TiVSi2 [Pmmm, #47] by DFT (PBE) -> bulk modulus B 147 GPa
iridarsenite (iridium diarsenide) [P21/c, #14] by revTPSS -> calculated E_g^dir 1.050 eV
germanium monosulfide, sheet by DFT (PBE) -> EA 3.22 eV
Ta2I [C2/m, #12] by DFT (PBEsol) -> transverse acoustic velocity v_T in polycrystalline form 2.098 km/s, Debye temperature from elastic constants 254.6 K
HfPtS4 [P2/m, #10] by PBE+D3(BJ) -> volumetric mass density 7.035 g/cm³, average nearest-neighbour interatomic distance 2.441 Å, a-axis lattice constant 5.634 Å, unit-cell edge length b 3.590 Å, unit cell dimension c 5.862 Å, lattice parameter β (conventional cell) 92.31 deg
Mo3Mn3Pt2 [P-6m2], +0.8% uniaxial strain along [1-100] by DFT (PBEsol) -> DOS within ~0.2 eV of E_F 0.970 states/eV per atom, E_strain 0.782 meV per atom, uniaxial stress (+ tensile, − compressive) 2.371 GPa
hexagonal boron nitride by DFT-LDA -> V/N 8.5 Å^3/atom; vs experiment: volume 9.04 Å³/atom (diffraction)
HfGeSiO6 [P2, #3] by PW91 -> calculated E_g^dir 4.674 eV
platinum monogermanide [P213, #198] by r2SCAN meta-GGA (remark: doubtful) -> DOS within ~0.2 eV of E_F 0.318 states/eV per atom
InGaNSb [Pmm2, #25] by r2SCAN meta-GGA -> DOS within ~0.2 eV of E_F 0.262 states/eV per atom, average Fermi velocity 8.048 10⁵ m/s
RuPdNi2Ge4 [Pm], +1% biaxial strain in the (001) plane by r2SCAN meta-GGA -> DOS within ~0.2 eV of E_F 0.351 states/eV per atom, E_strain 1.995 meV per atom, avg. in-plane stress (+ = tension) 2.266 GPa
SbVBr8 [P2, #3], -4.5% (010) biaxial strain by PBE+D3(BJ) -> E_strain 11.05 meV per atom, avg. in-plane stress (+ = tension) -1.398 GPa
Co3PdSi4 [R3, #146] by SevenNet-l3i5 (machine-learned potential) (remark: without LO-TO splitting) -> maximum zone-center phonon frequency (no LO-TO splitting) 383 1/cm
Mo3ReS8 [P-6m2, #187] by DFT-LDA -> DOS within ~0.4 eV of E_F 0.255 states/eV per atom, maximum local spin moment 0.000 μB
CrTiCN [Cm, #8], +2.4% (001) biaxial strain by DFT (PBEsol) -> V/N 9.3 Å^3/atom
Ca2Zr2Se3Te3 [Amm2, #38] by PET-OMat-S (machine-learned potential) -> V/N 32.6 Å^3/atom
Ga2NP [P3m1] by r2SCAN meta-GGA -> V/N 15.6 Å^3/atom
LaLi2GaO4 [C2/m, #12], at p = 10 GPa by DFT (PBEsol) -> calculated band gap 2.50 eV
ordered Zr0.5Ti0.5Ge [Amm2, #38], -2% (001) biaxial strain by RPBE -> DOS within ~0.2 eV of E_F 0.365 states/eV per atom
Hf2Pt2SSe7 [P3m1, #156], +0.75% (0001) biaxial strain by PBE+D3(BJ) -> DOS within ~0.4 eV of E_F 0.153 states/eV per atom, E_strain 1.190 meV per atom, avg. in-plane stress (+ = tension) 1.179 GPa
YScInN3 [P3m1, #156], -1% axial strain in the [0001] direction by DFT-LDA -> electron effective mass m* 0.47 m_0
NaMoO3 [R-3c, #167], +1% (0001) biaxial strain by DFT-LDA -> V/N 11.3 Å^3/atom
rock-salt vanadium monocarbide by GFN1-xTB (tight binding) (remark: without LO-TO splitting) -> maximum zone-center phonon frequency (no LO-TO splitting) 434 1/cm
Mg2CdZnO4 [P3m1, #156], +1% (11-20) biaxial strain by PET-OMat-S (machine-learned potential) -> wavenumber of the lowest-lying optical phonon at the Brillouin zone centre (negative if imaginary) 59.00 1/cm
Ti4C3N [R-3m, #166], +1.5% (0001) biaxial strain by DFT (PBEsol) -> DOS within ~0.2 eV of E_F 0.197 states/eV per atom, E_strain 8.282 meV per atom, avg. in-plane stress (+ = tension) 8.818 GPa
MnTaSe2Te2 [P-6m2, #187] by rVV10 (remark: not the ground state) -> total magnetic moment per atom 0.45 μB/atom
1T-Li2MnO2, +1.5% axial strain in the [0001] direction by SevenNet-l3i5 (machine-learned potential) -> wavenumber of the lowest-lying optical phonon at the Brillouin zone centre (negative if imaginary) 189.6 1/cm
CuZnO2 [P-4m2, #115] by DFT (PBEsol) -> wavenumber of the lowest-lying optical phonon at the Brillouin zone centre (negative if imaginary) 104.2 1/cm
ordered Al0.5Ga0.5P [P3m1, #156], -2% (0001) biaxial strain by DFT (PBE) -> out-of-plane strain normal to (0001) 0.895 %
TaZrC2 [R-3m, #166] by r2SCAN meta-GGA -> V/N 12.0 Å^3/atom
elpasolite Cs2NaYBr6 [Fm-3m] by HSE06 hybrid DFT -> calculated E_g^dir 5.526 eV
thortveitite-type In2Ge2O7 [C2/m] by PBE+D3(BJ) -> calculated E_g^dir 2.086 eV; vs experiment: band gap 4.43 eV